With r2SCAN-L, we obtain for Hf2SnSe4Te2 (C2/m) (on the lattice of Hf2TiSe4Te2) a calculated E_gap of 0.0 eV.

With PBEsol+D3(BJ), we obtain for A7 phosphorus (R-3m, no. 166) ((0001) in-plane biaxial strain of -3%) (remark: doubtful: it relaxed to a cell whose proportions differ from the given one's by over 8%) a calculated E_gap of 0.0 eV. Measurements on unstrained P (orthorhombic layered black phosphorus, Cmce) find a band gap of 0.3 eV (electrical measurements).

With PBEsol+DMFT, we obtain for Al₄Co₃ (I4/mmm, no. 139) ((001) in-plane biaxial strain of +1.5%) a calculated E_gap of 0.0 eV.

With v2-sregTM, we obtain for Bi₃In₃Se₇S (R3m, no. 160) ((11-20) in-plane biaxial strain of +2.25%) a calculated E_gap of 0.0 eV.